{"formula": "ε-Bi2O3", "sg": "Pccn, orthorhombic", "case": "(100) in-plane biaxial strain of +3%", "lab value": "unstrained Bi2O3 (β, tetragonal, P-421c): band gap = 2.58 eV", "xc": "HSE06", "theoretical Eg^dir [eV]": 3.352, "strain-induced change in total energy [meV atom⁻¹]": 8.113, "mean biaxial stress (tension positive) [GPa]": 2.161}
{"formula": "ordered Mg0.25Hg0.75O", "sg": "P-43m, cubic", "xc": "r²SCAN", "ΔEf [eV atom⁻¹]": -0.87}
{"formula": "ordered W0.5Mo0.5N", "sg": "P3m1, trigonal", "xc": "PET-MAD-S 1.6 (machine-learned potential)", "Voigt–Reuss–Hill shear modulus [GPa]": 65.16, "E_VRH [GPa]": 179.4, "elastic constant C11 [GPa]": 312.0, "elastic constant C12 [GPa]": 124.6, "elastic constant C13 [GPa]": 258.8, "elastic constant C33 [GPa]": 544.0}
{"formula": "YHfGa6", "sg": "P4/mmm, tetragonal", "xc": "PET-OMat-S (machine-learned potential)", "remark": "without LO-TO splitting", "highest optical phonon frequency at Γ [1/cm]": 204}
{"formula": "HfTaGe4", "sg": "C2/m, monoclinic", "xc": "SG4", "density of states within about 0.2 eV of the Fermi energy [states/eV per atom]": 0.443}
{"formula": "ordered CdGe0.5Si0.5Sb2", "sg": "I-4, tetragonal", "xc": "r²SCAN", "ΔEf [eV atom⁻¹]": 0.00}
{"formula": "ScMn2Si2", "sg": "I4/mmm, tetragonal", "xc": "PBEsol+DMFT", "maximum PM-phase persistent d-shell moment [Bohr magnetons]": 1.983, "largest unscreened (instantaneous) d-shell local moment [Bohr magnetons]": 2.627}
{"formula": "tetragonal BaO2", "sg": "I4/mmm, tetragonal", "case": "(110) in-plane biaxial strain of -4.5%", "lab value": "unstrained BaO2 (I4/mmm): volume = 16.33 Å³/atom (diffraction)", "xc": "PET-OMat-S (machine-learned potential)", "atomic volume [Å³/atom]": 16.3}
{"formula": "CuF3", "sg": "P6322", "case": "-1% biaxial strain in the (10-10) plane", "xc": "PBEsol", "minimum optical phonon frequency ω_min at the Γ point (imaginary modes negative) [1/cm]": 162.2}
{"formula": "ordered Rb0.5K1.5N2F", "sg": "Cm, monoclinic", "xc": "PET-MAD-S 1.6 (machine-learned potential)", "remark": "without LO-TO splitting", "highest optical phonon frequency at Γ [1/cm]": 1947}
{"formula": "ordered Na0.5K0.5In0.5Ga0.5F3", "sg": "F-43m, cubic", "case": "[001]–[110] shear strain: +1.5%", "xc": "PBEsol", "remark": "without LO-TO splitting", "highest optical phonon frequency at Γ [1/cm]": 523}
{"formula": "ordered Mg0.5Cd0.25Zn0.25O", "sg": "R3m, rhombohedral", "xc": "PBEsol", "remark": "doubtful", "κph ∥ c at 300 K [W m-1 K-1]": 3.170}
{"formula": "ordered GeS0.4Se0.6", "sg": "I4/mmm, tetragonal", "xc": "PBEsol", "minimum optical phonon frequency ω_min at the Γ point (imaginary modes negative) [1/cm]": -99.46}
{"formula": "TaVAl", "sg": "Imma", "xc": "LDA", "atomic volume [Å³/atom]": 14.7}
{"formula": "MgHfGa2", "sg": "P4/mmm, tetragonal", "xc": "vdW-DF-C09", "density of states within about 0.2 eV of the Fermi energy [states/eV per atom]": 0.347, "avg. Fermi velocity vF [10⁵ m/s]": 7.085}
{"formula": "FeNbF6", "sg": "Fm-3m, cubic", "case": "(001) in-plane biaxial strain of -0.5%", "lab value": "unstrained FeNbF6 (R-3): volume = 14.85 Å³/atom (diffraction)", "xc": "PBEsol", "atomic volume [Å³/atom]": 15.8}
{"formula": "CaAuLi", "sg": "Imm2", "case": "at 1.5 GPa", "xc": "r²SCAN", "lattice parameter a [Å]": 4.454, "b lattice parameter [Å]": 7.418, "lattice parameter c [Å]": 7.691, "D_calc [g/cm3]": 6.378, "average nearest-neighbor distance [Å]": 2.775, "d_min(Li–first shell) [Å]": 2.596}
{"formula": "LiLa2CuO2S2", "sg": "P-4m2, tetragonal", "xc": "r²SCAN", "directionally averaged hole effective mass (harmonic mean) [m_0]": 0.868}
{"formula": "NaAg3ZrSe4", "sg": "P-43m", "xc": "LDA", "remark": "doubtful: it includes the strain energy of another functional's geometry", "ΔEf [eV atom⁻¹]": -0.64}
{"formula": "Mg2CdZn3Te6", "sg": "P3m1, trigonal", "case": "(0001) in-plane biaxial strain of +0.8%", "xc": "GW (G₀W₀@HSE06)", "theoretical Eg^dir [eV]": 2.525}
{"formula": "Co2Ge", "sg": "Fm-3m", "lab value": "Co2Ge (hexagonal, P63/mmc): band gap = 0 eV (metallic, no gap)", "xc": "HSE06", "theoretical band-gap energy [eV]": 0.00}
{"formula": "Ru2AlSi", "sg": "Fm-3m, cubic", "case": "[110] axis strained uniaxially by -0.5%", "xc": "r²SCAN", "minimum optical phonon frequency ω_min at the Γ point (imaginary modes negative) [1/cm]": 207.0}
{"formula": "Mg6Te5S", "sg": "Pm", "xc": "vdW-DF-cx", "atomic volume [Å³/atom]": 32.3}
{"formula": "Mg2BeZnSe4", "sg": "I-42m", "xc": "HISS+SOC", "atomic volume [Å³/atom]": 22.7}
{"formula": "Mg3Hf3NiPd5", "sg": "Cmm2", "xc": "vdW-DF3-opt2", "density of states within about 0.4 eV of the Fermi energy [states/eV per atom]": 0.594}
{"formula": "Hf4ZnC2P", "sg": "P-6m2, hexagonal", "xc": "r2SCAN+SOC", "density of states within about 0.2 eV of the Fermi energy [states/eV per atom]": 0.443}
{"formula": "Mg2ZrPd", "sg": "P4/mmm, tetragonal", "xc": "PBEsol", "theoretical band-gap energy [eV]": 0.00}
{"formula": "AgAl4Si", "sg": "I41/amd, tetragonal", "xc": "LAK", "remark": "doubtful: it includes the strain energy of another functional's geometry", "ΔEf [eV atom⁻¹]": 0.19}
{"formula": "Ni8N", "sg": "Fm-3m, cubic", "xc": "PBEsol", "elastic constant C44 [GPa]": 90.05, "highest spin magnetic moment among all atomic sites [Bohr magnetons]": 0.619, "ν (Hill average)": 0.351, "vL (polycrystal) [km s⁻¹]": 6.098, "transverse acoustic velocity vT in polycrystalline form [km s⁻¹]": 2.921, "Debye temperature from elastic wave velocities [K]": 453.8}
{"formula": "Au2In3Sn", "sg": "R3m, rhombohedral", "xc": "r²SCAN", "phonon contribution to the basal-plane electrical resistivity at 300 K [uOhm cm]": 11.80, "phonon contribution to the c-axis resistivity at 300 K [uOhm cm]": 11.55, "dimensionless electron–phonon coupling λel-ph": 0.469, "electron MFP at 300 K [nm]": 11.47}
{"formula": "NiCo3GeSi3", "sg": "R3, rhombohedral", "xc": "PBEsol", "density of states within about 0.2 eV of the Fermi energy [states/eV per atom]": 0.396, "Voigt–Reuss–Hill shear modulus [GPa]": 104.3, "E_VRH [GPa]": 269.8, "elastic constant C11 [GPa]": 363.9, "elastic constant C12 [GPa]": 145.7, "elastic constant C13 [GPa]": 144.5}
{"formula": "Ra2SrSeS2", "sg": "C2/c, monoclinic", "xc": "PBEsol", "average distance from S to its 6 nearest neighbors [Å]": 3.201, "average distance from Se to its 6 nearest neighbors [Å]": 3.251}